Simulation summary

formula  space group  case  experimental value  method  remark  result
F6 K5 Li1  P$\bar{3}$m1  -  -  SevenNet-0 (machine-learned potential)  -  elastic constant C$_{11}$ 27.56 GPa; elastic constant C$_{12}$ 42.25 GPa; elastic constant C$_{13}$ 22.35 GPa; elastic constant C$_{33}$ 57.01 GPa; elastic constant C$_{44}$ 18.28 GPa
Ga3 Lu1  Pm$\bar{3}$m  +1.5% uniaxial strain parallel to [111]  -  PET-OMat-S (machine-learned potential)  -  lowest Γ-point phonon frequency excluding acoustic modes (imaginary reported as negative) 80.89 cm-1
MoMn  Cmmm  -1% uniaxial strain along [100]  -  DFT-PBEsol  -  net magnetic moment μ 0.65 μB per atom
ordered Sn$_{0.25}$Si$_{0.25}$Ge$_{0.5}$  I$\bar{4}$2d  -  -  PET-MAD-S 1.6 (machine-learned potential)  -  V/N 24.7 Å3/atom
F4 Mg1 Pd1  Cmmm  (010) plane strained biaxially by -1%  -  PW91  -  mean density of states in a window of roughly ±0.2 eV centred on E$_F$ 0.828 states/eV per atom; E$_{strained}$ − E$_{unstrained}$ 1.626 meV atom⁻¹; ⟨σ$_∥$⟩ (tension positive) -2.160 GPa
PtTe2  P-3m1  -  -  DFT (LDA)  without LO-TO splitting  ω$_{max}$(Γ) 172 cm-1
ScPb2TaO6  Amm2  -  -  DFT-PBE  -  unit cell dimension a 8.170 angstrom; lattice constant b 5.847 angstrom; c-axis lattice parameter 5.951 angstrom; crystal density 8.601 g cm⁻³; avg. NN distance r$_{NN}$ 2.053 angstrom
Ga2 Ni3 Tb1  P6/mmm  -  -  DFT-PBE  -  unit cell dimension a 8.914 angstrom; c-axis lattice parameter 3.940 angstrom
Co1 Ru3  Imm2  -  -  PBE+rVV10L  -  mean density of states in a window of roughly ±0.2 eV centred on E$_F$ 1.065 states/eV per atom; mean carrier speed at the Fermi energy 3.875 10⁵ m/s; DOS spin polarization near E$_F$ 3.63 %; maximum spin magnetic moment on a single atom 0.656 μB
Re1 Se3 Ta1 Te1  P3m1  P = 6 GPa  -  SCAN  -  net magnetic moment μ 0.01 μB per atom
Pt1 S2 Se2 Sn1  P3m1  -1.2% uniaxial strain parallel to [1$\bar{1}$00]  -  HSE06@PBE  -  calculated E$_g$ 1.02 eV
Lu2AsN2  I4/mmm  at 2 GPa  -  r2SCAN+rVV10  doubtful  mean density of states in a window of roughly ±0.2 eV centred on E$_F$ 0.384 states/eV per atom
tungsten  -  (110) plane strained biaxially by -1%  unstrained W (Im-3m): volume 15.85 Å³/atom (298 K, diffraction)  GFN1-xTB (tight binding)  -  V/N 16.9 Å3/atom
La1 Mg7  P4/mmm  (001) plane strained biaxially by -2%  -  DFT-PBEsol  -  unit cell dimension a 4.870 angstrom; c-axis lattice parameter 8.152 angstrom; crystal density 2.654 g cm⁻³; avg. NN distance r$_{NN}$ 3.129 angstrom; shortest La–X distance (X in the first shell) 3.274 angstrom; distance from lanthanum to the furthest atom in its first coordination sphere 3.444 angstrom
Mo3 N4 V1  P$\bar{3}$m1  -  -  MACE-MPA-0 (machine-learned potential)  -  lowest Γ-point phonon frequency excluding acoustic modes (imaginary reported as negative) 113.0 cm-1
Ni2 Pt1 Ru1 Si4  Pm  (001) plane strained biaxially by +1.6%  -  DFT-PBE  -  distance from nickel to the furthest atom in its first coordination sphere 2.854 angstrom; strain along the (001) plane normal -1.369 %
Fe1 Ge2 Ni1  Pmc2$_1$  (001) plane strained biaxially by -0.75%  -  DFT-PBE  -  mean density of states in a window of roughly ±0.2 eV centred on E$_F$ 0.755 states/eV per atom; DOS spin polarization near E$_F$ -52.59 %; maximum spin magnetic moment on a single atom 1.187 μB; E$_{strained}$ − E$_{unstrained}$ 0.762 meV atom⁻¹; ⟨σ$_∥$⟩ (tension positive) -1.176 GPa
Ge2 Ta1 Zr1  Pmm2  -  -  DFT (LDA)  -  mean density of states in a window of roughly ±0.2 eV centred on E$_F$ 0.494 states/eV per atom
ordered Ge$_{0.25}$Si$_{0.75}$  P3m1  -  -  DFT (LDA)  -  V/N 20.3 Å3/atom
ScZr2C3  I4/mmm  -  -  DFT (LDA)  -  V/N 12.3 Å3/atom
ZrO2  P42/nmc  -  volume 11.13 Å³/atom (diffraction)  DFT (LDA)  doubtful  V/N 10.8 Å3/atom
lead hexachloroplatinate  R$\bar{3}$m  -  -  DFT-PBE  -  E$_{form}$ -0.75 eV/atom
wurtzite magnesium telluride  -  +1% uniaxial strain parallel to [1$\bar{1}$00]  -  DFT-PBEsol  -  effective mass of electrons 0.17 m₀
C1 Ge9  Imm2  -  -  DFT-PBEsol  -  crystal density 5.425 g cm⁻³; avg. NN distance r$_{NN}$ 2.280 angstrom; unit cell dimension a 3.857 angstrom; lattice constant b 19.39 angstrom; c-axis lattice parameter 5.449 angstrom; ⟨d⟩ from the C site to its 4 NNs 2.102 angstrom
Co2 Cu2 Ni1  P3m1  +0.75% uniaxial strain parallel to [0001]  -  DFT-PBEsol  -  unit cell dimension a 2.469 angstrom; c-axis lattice parameter 20.45 angstrom; crystal density 9.345 g cm⁻³; avg. NN distance r$_{NN}$ 2.444 angstrom; shortest Ni–X distance (X in the first shell) 2.426 angstrom; distance from nickel to the furthest atom in its first coordination sphere 2.482 angstrom
ordered Zr$_{0.25}$Ti$_{0.75}$O$_2$  C222  (100) plane strained biaxially by +1.2%  -  PET-OMat-S (machine-learned potential)  -  V/N 12.6 Å3/atom
ordered Na$_{0.8}$Li$_{0.2}$F  I4/mmm  -  -  HSEsol  -  calculated E$_g$ 8.14 eV
ScBi2FeO6  R3  +0.75% uniaxial strain along [0001]  -  optB88-vdW  not the ground state  maximum spin magnetic moment on a single atom 3.928 μB
RbPb2PBr2  P-6m2  -1% biaxial strain in the (0001) plane  -  DFT-PBE  -  calculated min. direct gap 0.351 eV
Cu3 Zn2  R$\bar{3}$m  -  -  PET-MAD-S 1.6 (machine-learned potential)  -  elastic constant C$_{44}$ 10.09 GPa; Poisson's ratio from the Hill-averaged bulk and shear moduli 0.404; longitudinal sound velocity v$_l$ (polycrystalline) 4.043 km/s; transverse acoustic velocity v$_T$ in polycrystalline form 1.621 km/s; θ$_D$ from the mean sound velocity 235.9 K
zinc arsenide  P4$_2$/nmc  -  density 5.578 g/cm³ (D5_9, tetragonal), a = 8.316, c = 11.76 Å (Zn3P2 type)  DFT-PBE  -  crystal density 5.434 g cm⁻³; avg. NN distance r$_{NN}$ 2.470 angstrom; unit cell dimension a 8.441 angstrom; c-axis lattice parameter 11.87 angstrom; average As-site bond length (first coordination sphere) 2.532 angstrom
MoP  P63/mmc  -  MoP (P-6m2): band gap 0 eV (a metal, no gap)  vdW-DF  -  calculated E$_g$ 0.00 eV